Computed values

Compound & Symmetry & System & Functional & Remark & Result & lab value \\
\hline
Cu4ZnAl & C2/m & +1.5% biaxial strain in the (100) plane & DFT-PBEsol & - & lattice constant a 8.192 Å; lattice constant b 3.530 Å; lattice constant c 5.411 Å; density 7.791 g/cm³; mean distance to the nearest neighbour 2.563 Å; shortest distance from Zn to its first shell of neighbours 2.569 Å & - \\
AlGa2P2Sb & Cm & - & PET-OMAD-S (machine-learned potential) & - & volume 22.6 Å³ per atom & - \\
BaLaCuS3 & Cmcm & - & DFT-PBEsol & without LO-TO splitting & top optical phonon 307 cm⁻¹ & - \\
BiSb3S4Br4 & P1 & - & rVV10 & - & mean electron mass 0.26 electron masses & - \\
solid hydrogen peroxide (HO) & - & at 6 GPa & vdW-DF-cx & - & volume 6.2 Å³ per atom & HO (P41212) at ambient pressure: volume = 8.24 Å³/atom (diffraction) \\
Mg4S5O3 & R3 & - & DFT (r2SCAN) & - & density 2.824 g/cm³; mean distance to the nearest neighbour 1.937 Å; lattice constant a 7.997 Å; lattice constant c 9.732 Å; mean distance from O to its nearest neighbour 1.740 Å; mean distance from S to its nearest neighbour 1.867 Å & - \\
InAl3AsSb3 & Cm & +3% biaxial strain in the (001) plane & DFT (r2SCAN) & without LO-TO splitting & top optical phonon 321 cm⁻¹ & - \\
CoNi3Te8 & R-3 & - & DFT (r2SCAN) & - & density 8.076 g/cm³; mean distance to the nearest neighbour 2.596 Å; lattice constant a 8.974 Å; lattice constant c 11.11 Å; mean distance from Ni to its 6 nearest neighbours 2.640 Å; mean distance from Co to its 6 nearest neighbours 2.581 Å & - \\
Al2S2Se & Imm2 & - & DFT-PBEsol & doubtful & static permittivity 8.7 & - \\
SnWO5 & Cm & - & DFT (r2SCAN) & doubtful & hole mass (harmonic mean over directions) 2.616 m_e & - \\
MoCo2 & Immm & +3% biaxial strain in the (001) plane, other dimensions held & DFT-PBEsol & without LO-TO splitting & top optical phonon 219 cm⁻¹ & - \\
ScGeS & P4/nmm & - & DFT-PBEsol & - & volume 17.6 Å³ per atom & - \\
NiCuAs & P4/nmm & - & DFT-PBEsol & - & calculated band gap 0.00 eV & - \\
InGa4Sb5 & R3m & at 4.5 GPa & HSE12s & - & calculated smallest direct gap 0.861 eV & - \\
Hf3S2SeTe3 & R3 & -2% biaxial strain in the (0001) plane & r2SCAN+D3(BJ) & - & volume 26.3 Å³ per atom & - \\
Li2AgAsS4 & I-42m & - & PBEsol+D3(BJ) & - & calculated smallest direct gap 1.625 eV & - \\
Co2RhAl3 & P4/mmm & - & MACE-MPA-0 (machine-learned potential) & without LO-TO splitting & top optical phonon 354 cm⁻¹ & - \\
Ti4AuSiN2 & P-6m2 & - & PET-OMat-S (machine-learned potential) & - & volume 13.0 Å³ per atom & - \\
ordered ZnSe0.75Te0.25 & Cm & - & MACE-MPA-0 (machine-learned potential) & - & volume 25.2 Å³ per atom & - \\
BaHSI & P63mc & - & WC & - & shear modulus (Hill average) 5.63 GPa; Young's modulus (Hill average) 15.40 GPa; elastic constant C11 28.04 GPa; elastic constant C12 21.29 GPa; elastic constant C13 12.24 GPa & - \\
calcium wolframate & I41/a & -2% uniaxial strain along [001] & RS-DDH & - & calculated smallest direct gap 6.683 eV & - \\
Rb2PdF6 & P-3m1 & at 5 GPa & hybrid DFT (HSE06) & - & calculated smallest direct gap 4.372 eV & - \\
In3Al2AsSb4 & R3m & - & BEEF-vdW & - & volume 33.1 Å³ per atom & - \\
ZrTaSnTe6 & P3m1 & - & r2SCAN+D3(BJ) & - & density 7.073 g/cm³; mean distance to the nearest neighbour 2.877 Å; lattice constant a 3.936 Å; lattice constant c 20.24 Å; mean distance from the Te site to its 3 nearest neighbours 2.878 Å & - \\
CaFeC & P4/nmm & - & hybrid DFT (HSE06) & - & volume 16.1 Å³ per atom & - \\
zinc-blende BeS & F-43m & +1.5% biaxial strain in the (110) plane & SevenNet-0+D3(BJ) (machine-learned potential) & - & energy relative to the unstrained cell 3.838 meV/atom; mean in-plane stress, positive in tension 2.908 GPa & - \\
Be4SeO3 & P-43m & - & rSCAN & doubtful & hole mass (harmonic mean over directions) 0.749 m_e & - \\
V3B4 & Immm & +2% uniaxial strain along [100] & hybrid DFT (HSE06) & - & lowest optical phonon at the zone centre (negative if imaginary) 230.8 cm⁻¹ & - \\
LaCu2GeSi & I4mm & - & vdW-DF3-opt2 & - & density of states within about 0.2 eV of the Fermi level 0.282 states/eV per atom & - \\
Ca3MgO4 & Cmmm & +0.8% uniaxial strain along [001] & r2SCAN+D3(BJ) & - & energy relative to the unstrained cell 0.501 meV/atom; uniaxial stress, positive in tension 1.596 GPa & - \\
Ti2SnO6 & Ima2 & - & DFT (r2SCAN) & - & density 3.128 g/cm³; mean distance to the nearest neighbour 1.820 Å; lattice constant a 10.22 Å; lattice constant c 12.15 Å; mean distance from the Ti site to its 4 nearest neighbours 1.809 Å & - \\
HfZrSe2Te2 & Pm & - & DFT (r2SCAN) & doubtful: it includes the strain energy of another functional's geometry & energy of formation -1.29 eV per atom & - \\